DFT results

According to rVV10, PdNiPt2Se8 in #2 has a volume per atom of 20.9 A^3/atom.

At the LAK level, K6OSe2 in #164 shows a volume per atom of 28.6 A^3/atom.

According to DFT-HSE06, PtPbO3 in #63 has a volume per atom of 13.1 A^3/atom.

At the DFT-HSE06 level, WRh2Al in P4/mmm (-2% biaxial strain in the (100) plane) shows a volume per atom of 13.3 A^3/atom.

At the DFT (LDA) level, SbBSe in R-3m shows a volume per atom of 18.3 A^3/atom.

As measured, unstrained Sr3Ti2O7 (I4/mmm) has a volume of 12.92 Å³/atom (diffraction). At the DFT-PBEsol level, Ruddlesden–Popper Sr3Ti2O7 in I4/mmm (-4.5% biaxial strain in the (110) plane) shows a volume per atom of 12.0 A^3/atom.

According to MACE-MPA-0 (machine-learned potential), Hf3Co2Ru2Si5 in Pmm2 has a volume per atom of 16.2 A^3/atom.

According to DFT-r2SCAN, BiZr6Ti in #143 has a volume per atom of 22.6 A^3/atom.